Compound  Symmetry  Method  Superconducting critical temperature Tc (anisotropic Migdal–Eliashberg) [K]  experimental value
LaPtSn  P-62m, #189  anisotropic Eliashberg theory in PBEsol  0.0  -
LiMg3  Fm-3m, #225  anisotropic Eliashberg theory in PBEsol  0.0  -
Y2ReRu3  P63/mmc, #194  anisotropic Eliashberg theory in PBEsol  7.9  -
Lu2RhIr  P4/mmm, #123  anisotropic Eliashberg theory in PBEsol  0.0  -
LiLu2Te3  Immm, #71  anisotropic Eliashberg theory in PBEsol  0.0  -
LaRhP  I41md, #109  anisotropic Eliashberg theory in PBEsol  3.0  superconducting temperature 2.5 K
Li4TiAl2  I4/mmm, #139  anisotropic Eliashberg theory in PBEsol  0.2  -
Nb2B  Cmcm  anisotropic Eliashberg theory in PBEsol  0.7  -
RaPdHg  P-62m  anisotropic Eliashberg theory in PBEsol  0.2  -
YIr2Al  R-3m, #166  anisotropic Eliashberg theory in PBEsol  1.3  -
ZrNbC2  P63/mmc, #194  anisotropic Eliashberg theory in PBEsol  27.5  -
IrSi2  Fm-3m  anisotropic Eliashberg theory in PBEsol  3.7  -